Calculated properties

Formula & Symmetry & System & measured & Theory & Result \\
\hline
SrCu$_{2}$Si$_{2}$ (strontium copper silicide) & I4/mmm & - & - & r²SCAN & formation enthalpy -0.38 eV atom⁻¹ \\
CuMg$_{2}$GaSe$_{4}$ (copper magnesium gallium selenide) & I-42m & - & - & r²SCAN & clamped-ion permittivity ε$_{∞}$ computed with the r2SCAN functional 6.13 \\
La3CS2 & C2/m & - & - & r²SCAN & bulk modulus B$_{0}$ 87 GPa \\
Zr2CoSi2 & C2/m & - & - & r²SCAN & inverse absorption coefficient α⁻¹ at 30.4 nm from time-dependent density functional theory 10.8 nm; inverse absorption coefficient α⁻¹ at 58.4 nm from time-dependent density functional theory 29.8 nm; reflectivity at 30.4 nm (TDDFT) 2.38 %; reflectivity at 58.4 nm (TDDFT) 8.2 % \\
Li-Cu-Sn compound Li$_{2}$CuSn & F-43m & - & volume 15.49 Å³/atom (diffraction) & r²SCAN & cell volume per atom 15.3 Å³/atom \\
ScZnAl & Immm & - & - & r²SCAN & G-modulus 64 GPa; Young's modulus of elasticity 155 GPa \\
CABB (Cs$_{2}$AgBiBr$_{6}$) & Fm-3m & - & Cs2AgBiBr6 (Fm-3m): smallest direct gap 2.5 eV (film, optical absorption) & HSE06 & calculated E$_{g}$ (direct) 3.20 eV \\
BeO & P42/mnm & (100) surface & - & r²SCAN & ionization potential 7.20 eV \\
nickel niobate (NiNb$_{2}$O$_{6}$) & Pbcn & - & - & r²SCAN+U & G-modulus 76 GPa; Young's modulus of elasticity 199 GPa \\
L13 CuPt$_{3}$ & - & - & - & r²SCAN & bulk modulus B$_{0}$ 248 GPa \\
CsPt$_{2}$Se$_{3}$ (cesium platinum selenide) & R-3m & - & - & HSE06 & calculated bandgap 1.77 eV \\
tetragonal cesium azide & - & - & - & r²SCANh & calculated bandgap 5.41 eV \\